According to DFT-PBEsol, MgGeS3 (space group R-3) (remark: without LO-TO splitting) has an ω_max(Γ) of 366 1/cm.
Measurements on NaBr (Fm-3m) at ambient pressure find a band gap of 7.1 eV. At the HSE06@PBE level, rock-salt NaBr (pressurized to 6 GPa) shows a calculated bandgap of 6.03 eV.
According to MACE-MPA-0 (machine-learned potential), A15 Mo3Al (pressurized to 3 GPa) has a volume of 15.2 Å3/atom.
At the revPBE+D3(BJ) level, CaAlSiH (space group P3m1) (-1% biaxial strain in the (0001) plane) shows a me* of 0.37 m0.
Measurements on unstrained GaAs (F-43m) find a volume of 22.59 Å³/atom (diffraction). At the PET-OMAD-S (machine-learned potential) level, ZB GaAs (+1.2% [110] uniaxial strain) shows a volume of 22.9 Å3/atom.
At the DFT-PBEsol level, Ti4CN3 (space group Pm-3m) shows a volume of 9.4 Å3/atom.
In experiments on Cu3Sn (phase not stated), the Poisson's ratio is 0.3 (296 K). At the DFT-PBEsol level, Cu3Sn (space group Pm-3m) shows a c44 of 54.50 GPa, a ν (Hill average) of 0.343, an isotropic aggregate VP of 4.540 km/s, a speed of sound (shear waves, polycrystal) of 2.220 km/s and a θD from the mean sound velocity of 309.1 K.
According to DFT-PBEsol, cubic CsCdBr3 has a minimum optical phonon frequency ω_min at the Γ point (imaginary modes negative) of 31.16 1/cm.